Calculated properties

SnTi2Pb3O9 in #6, (001) in-plane biaxial strain of +1.5%
functional: r²SCAN
volume: 13.3 Å³ per atom

B1 LaSe
functional: GGA-PBE
volume: 28.4 Å³ per atom
lab value: volume 27.82 Å³/atom (diffraction)

Al2PAs in R3m, -0.75% biaxial strain in the (0001) plane
functional: MACE-MPA-0 (machine-learned potential)
volume: 21.7 Å³ per atom

HgNa3 in #225, P = 1.5 GPa
functional: LDA
volume: 22.7 Å³ per atom

TlS in #140
functional: PET-OMAD-S (machine-learned potential)
volume: 23.6 Å³ per atom

AgCu in #221
functional: AM05
volume: 14.0 Å³ per atom

CdHgTe2 in R3m
functional: GGA-PBE
volume: 36.5 Å³ per atom

ZrSnSr2O6 in #25, P = 12 GPa
functional: GGA-PBEsol
volume: 12.9 Å³ per atom

Nb in #229
functional: r²SCAN
volume: 18.0 Å³ per atom
lab value: volume 18.56 Å³/atom (diffraction)

A-type Y2O3 in #164, (10-10) in-plane biaxial strain of +2%
functional: LDA
volume: 13.1 Å³ per atom
lab value: unstrained Y2O3 (Ia-3): volume 14.91 Å³/atom (diffraction)

AgCsF2 in #123
functional: GGA-PBEsol
volume: 20.7 Å³ per atom

rock-salt CsCl
functional: GGA-PBE
volume: 44.2 Å³ per atom
lab value: volume 43.24 Å³/atom (diffraction)

Ni3PtGe4 in #6
functional: GGA-PBE
volume: 14.6 Å³ per atom

MoSSe in #156
functional: PBE+D3(BJ)
volume: 18.4 Å³ per atom

Sc2AlN3 in Cm
functional: GGA-PBEsol
volume: 12.2 Å³ per atom

L10 FeNi in #123
functional: CHGNet 0.3.0 (machine-learned potential)
volume: 11.2 Å³ per atom
lab value: volume 11.49 Å³/atom (diffraction)

Ge2Si in #139
functional: r²SCAN
volume: 19.0 Å³ per atom

Al4C2Ge in #160
functional: GGA-PBE
volume: 14.6 Å³ per atom

AgTl2AsI6 in #225, P = 2 GPa
functional: PET-OMAD-S (machine-learned potential)
volume: 34.4 Å³ per atom

rock-salt AgCl in #225
functional: AM05
volume: 20.7 Å³ per atom
lab value: volume 21.33 Å³/atom (diffraction)

MnCr2Ba2O8 in #12
functional: PBE+U
volume: 14.2 Å³ per atom

cubic SnSrO3
functional: AM05
volume: 13.7 Å³ per atom
lab value: SnSrO3 (Pnma): volume 13.13 Å³/atom (diffraction)

rock-salt TiN in Fm-3m
functional: GGA-PBE
volume: 9.6 Å³ per atom
lab value: volume 9.51 Å³/atom (diffraction)

AlVHfC in #156, P3m1 atomic arrangement with 50% mixed pairs
functional: GGA-PBE
volume: 14.3 Å³ per atom